Calculated properties

compound, space group, case, experimental value, functional, remark, result
L10 CoNi, -, started as P4/mmm, -, DFT (PBEsol), -, a-axis length 2.422 Å; lattice parameter c 3.535 Å; ρ 9.418 g/cm^3; mean nearest-neighbor separation 2.422 Å; minimum pair distance r_min around Ni sites 2.422 Å
FeCo2PtN, P4/mmm, at 9 GPa, -, DFT (PBEsol), -, a-axis length 3.701 Å; lattice parameter c 3.774 Å; ρ 12.30 g/cm^3; mean nearest-neighbor separation 2.011 Å; shortest bond length from Co to its first coordination sphere 1.850 Å; maximum first-shell bond length around cobalt 1.850 Å
MgCd3S3Se, Pmmm, -, -, hybrid DFT (HSE06), -, a-axis length 3.862 Å; unit-cell parameter b 5.461 Å; lattice parameter c 7.728 Å; ρ 5.468 g/cm^3; mean nearest-neighbor separation 2.703 Å
Sc4AsSb2Bi, "P2/m, #10", at 0.5 GPa, -, DFT (r2SCAN), -, a-axis length 7.107 Å; unit-cell parameter b 4.096 Å; lattice parameter c 7.136 Å; ρ 5.992 g/cm^3; mean nearest-neighbor separation 2.861 Å; shortest bond length from As to its first coordination sphere 2.814 Å
CaMnSb2, P4/nmm, -, "CaMnSb2 (SrZnSb2 type, Pnma): density 5.43 g/cm³ (single crystal, X-ray density, X-ray diffraction)", DFT (r2SCAN), -, a-axis length 4.335 Å; lattice parameter c 11.12 Å; ρ 5.379 g/cm^3; mean nearest-neighbor separation 2.971 Å; shortest bond length from Sb to its first coordination sphere 2.754 Å; maximum first-shell bond length around antimony 3.308 Å
GaVO4, "Cmcm, #63", -1.5% uniaxial strain along [100], -, hybrid DFT (HSE06), -, a-axis length 5.485 Å; unit-cell parameter b 8.302 Å; lattice parameter c 6.080 Å; ρ 4.430 g/cm^3; mean nearest-neighbor separation 1.739 Å; shortest bond length from O to its first coordination sphere 1.641 Å
TlInAl2Po4, "I422, #97", -, -, hybrid DFT (HSE06), -, a-axis length 8.758 Å; lattice parameter c 6.947 Å; ρ 7.537 g/cm^3; mean nearest-neighbor separation 2.924 Å
ordered Ba0.5Sr0.5Se0.75Te0.25, "Pmmm, #47", -2% biaxial strain in the (001) plane, -, hybrid DFT (HSE06), -, a-axis length 4.566 Å; unit-cell parameter b 6.420 Å; lattice parameter c 9.478 Å; ρ 4.867 g/cm^3; mean nearest-neighbor separation 3.208 Å; shortest bond length from Ba to its first coordination sphere 3.204 Å
C18H10F3NO6S4, P-1, at 1 GPa, "C18H10F3NO6S4 (P-1): a = 7.893, b = 8.096, c = 16.569 Å (single crystal, 300 K, single-crystal X-ray diffraction, on the paper's own axes)", rVV10, -, a-axis length 7.784 Å; unit-cell parameter b 7.798 Å; lattice parameter c 16.28 Å; ρ 1.911 g/cm^3; mean nearest-neighbor separation 1.280 Å; shortest bond length from O to its first coordination sphere 1.223 Å
CaZnIn, "C2/m, #12", -, -, DFT (PBEsol), -, a-axis length 10.85 Å; unit-cell parameter b 4.603 Å; lattice parameter c 7.365 Å; ρ 5.289 g/cm^3; mean nearest-neighbor separation 2.815 Å; β (conventional cell) 131.2 deg
Sn4Ge3Si3, Imm2, -1.5% biaxial strain in the (001) plane, -, DFT (r2SCAN), -, a-axis length 4.134 Å; unit-cell parameter b 4.155 Å; lattice parameter c 30.27 Å; ρ 4.963 g/cm^3; mean nearest-neighbor separation 2.531 Å; shortest bond length from Si to its first coordination sphere 2.423 Å
Rb2SnH5F, I4mm, -, -, DFT (r2SCAN), -, a-axis length 5.886 Å; lattice parameter c 9.093 Å; ρ 3.307 g/cm^3; mean nearest-neighbor separation 2.121 Å
Ni8Zn, "I4/mmm, #139", -, -, DFT (PBEsol), -, a-axis length 7.395 Å; lattice parameter c 3.487 Å; ρ 9.316 g/cm^3; mean nearest-neighbor separation 2.437 Å; shortest bond length from Ni to its first coordination sphere 2.430 Å; maximum first-shell bond length around nickel 2.500 Å
C6H14N4O6, "P21/c, #14", +4.5% biaxial strain in the (100) plane, "C6H14N4O6 (P21/c): a = 5.108, b = 10.539, c = 10.223 Å (200 K, X-ray diffraction, on the paper's own axes)", HSE06+D3, -, a-axis length 4.735 Å; unit-cell parameter b 10.87 Å; lattice parameter c 10.63 Å; ρ 1.484 g/cm^3; mean nearest-neighbor separation 1.101 Å; shortest bond length from C to its first coordination sphere 1.087 Å
pretulite (ScPO4), -, -, "a = 6.571, c = 5.789 Å (xenotime (zircon-type) tetragonal, 300 K, powder XRD), density 3.7 g/cm³ (tetragonal)", DFT (r2SCAN), -, a-axis length 6.592 Å; lattice parameter c 5.803 Å; ρ 3.686 g/cm^3; mean nearest-neighbor separation 1.639 Å; shortest bond length from Sc to its first coordination sphere 2.163 Å; maximum first-shell bond length around scandium 2.264 Å
MnAu8Cu2, "C2/m, #12", +1.5% biaxial strain in the (100) plane, -, DFT (PBEsol), -, a-axis length 13.96 Å; unit-cell parameter b 4.097 Å; lattice parameter c 6.479 Å; ρ 16.70 g/cm^3; mean nearest-neighbor separation 2.698 Å; shortest bond length from Au to its first coordination sphere 2.672 Å
Sb2SeO6, "Ccce, #68", -, -, hybrid DFT (HSE06), -, a-axis length 5.576 Å; unit-cell parameter b 15.02 Å; lattice parameter c 5.608 Å; ρ 5.918 g/cm^3; mean nearest-neighbor separation 1.901 Å
Rb2Ag2ZrSe4, "C222, #21", at 4 GPa, -, hybrid DFT (HSE06), -, a-axis length 6.061 Å; unit-cell parameter b 13.31 Å; lattice parameter c 6.051 Å; ρ 5.401 g/cm^3; mean nearest-neighbor separation 2.759 Å; shortest bond length from Se to its first coordination sphere 2.528 Å
Cs2TlAlCl6, "Fm-3m, #225", +1.5% biaxial strain in the (111) plane, -, hybrid DFT (HSE06), -, a-axis length 10.89 Å; ρ 3.650 g/cm^3; mean nearest-neighbor separation 2.701 Å; shortest bond length from Cl to its first coordination sphere 2.339 Å; maximum first-shell bond length around chlorine 2.339 Å; relative change in the (111) interplanar spacing -1.707 %
Fe5Pt3, "C2/m, #12", -, -, DFT (PBEsol), -, a-axis length 9.122 Å; unit-cell parameter b 5.300 Å; lattice parameter c 4.565 Å; ρ 13.76 g/cm^3; mean nearest-neighbor separation 2.619 Å; β (conventional cell) 109.0 deg
NaAlSi, "P4/nmm, #129", +1% biaxial strain in the (001) plane, "unstrained NaAlSi (anti-PbFCl type, P4/nmm): a = 4.122, c = 7.363 Å (single crystal, single-crystal XRD)", DFT (PBEsol), -, a-axis length 4.145 Å; lattice parameter c 7.252 Å; ρ 2.081 g/cm^3; mean nearest-neighbor separation 2.746 Å; shortest bond length from Na to its first coordination sphere 3.102 Å; maximum first-shell bond length around sodium 3.541 Å
BaGe4O9, "P321, #150", -, "a = 11.61, c = 4.74 Å (X-ray powder diffraction); BaGe4O9 (hexagonal): density 5.09 g/cm³", DFT (r2SCAN), -, a-axis length 11.65 Å; lattice parameter c 4.755 Å; ρ 5.098 g/cm^3; mean nearest-neighbor separation 1.831 Å; shortest bond length from Ge to its first coordination sphere 1.740 Å; maximum first-shell bond length around germanium 1.902 Å
ordered In0.75Ga0.25Te0.5S0.5, "F222, #22", at 3 GPa, -, DFT (r2SCAN), "doubtful: the k-mesh, or the interpolation on it, may be too coarse", a-axis length 6.862 Å; unit-cell parameter b 10.93 Å; lattice parameter c 11.21 Å; ρ 5.798 g/cm^3; shortest bond length from Ga to its first coordination sphere 3.299 Å; maximum first-shell bond length around gallium 3.431 Å
Sc5PtAu4, P4/mmm, -, -, DFT (r2SCAN), -, a-axis length 3.367 Å; lattice parameter c 16.84 Å; ρ 10.50 g/cm^3; mean nearest-neighbor separation 2.906 Å
C10H6Cl2N2S2, "P-1, #2", -, -, HSE06+D3, -, a-axis length 6.326 Å; unit-cell parameter b 7.548 Å; lattice parameter c 12.49 Å; ρ 1.678 g/cm^3; mean nearest-neighbor separation 1.298 Å; shortest bond length from N to its first coordination sphere 1.292 Å
Pt2Pd5, "C2/m, #12", -, -, DFT (r2SCAN), -, a-axis length 8.763 Å; unit-cell parameter b 3.921 Å; lattice parameter c 6.188 Å; ρ 14.54 g/cm^3; mean nearest-neighbor separation 2.751 Å; β (conventional cell) 97.87 deg
VFe8, "I4/mmm, #139", -0.75% biaxial strain in the (001) plane, -, DFT (PBEsol), doubtful, a-axis length 8.299 Å; lattice parameter c 2.864 Å; ρ 8.379 g/cm^3; mean nearest-neighbor separation 2.419 Å; shortest bond length from V to its first coordination sphere 2.426 Å; maximum first-shell bond length around vanadium 2.426 Å
C2HgN2, "I-42d, #122", at 2 GPa, "C2HgN2 (tetragonal, I-42d) at ambient pressure: a = 9.68, c = 8.9 Å, density 3.996 g/cm³ (298 K)", HSE06+D3, -, a-axis length 9.309 Å; lattice parameter c 8.502 Å; ρ 4.555 g/cm^3; mean nearest-neighbor separation 1.330 Å; shortest bond length from N to its first coordination sphere 1.154 Å; maximum first-shell bond length around nitrogen 1.154 Å
Cd5OTe4, "I-4m2, #119", -2.4% uniaxial strain along [001], -, DFT (r2SCAN), -, a-axis length 4.526 Å; lattice parameter c 29.22 Å; ρ 6.037 g/cm^3; mean nearest-neighbor separation 2.670 Å; shortest bond length from Cd to its first coordination sphere 2.334 Å; maximum first-shell bond length around cadmium 2.815 Å
Fe5CoNi2, "I4/mmm, #139", -, -, DFT (PBEsol), -, a-axis length 3.440 Å; lattice parameter c 14.76 Å; ρ 8.663 g/cm^3; mean nearest-neighbor separation 2.433 Å; shortest bond length from Ni to its first coordination sphere 2.433 Å; maximum first-shell bond length around nickel 2.482 Å
NiB4, "R-3m, #166", -1.6% biaxial strain in the (0001) plane, -, DFT (r2SCAN), -, a-axis length 2.856 Å; lattice parameter c 15.11 Å; ρ 4.756 g/cm^3; mean nearest-neighbor separation 1.753 Å; shortest bond length from Ni to its first coordination sphere 2.079 Å; maximum first-shell bond length around nickel 2.098 Å
Ag7Pb3, C2/m, at 7.5 GPa, -, DFT (r2SCAN), -, a-axis length 15.41 Å; unit-cell parameter b 4.198 Å; lattice parameter c 6.060 Å; ρ 11.96 g/cm^3; mean nearest-neighbor separation 2.928 Å; shortest bond length from Ag to its first coordination sphere 2.922 Å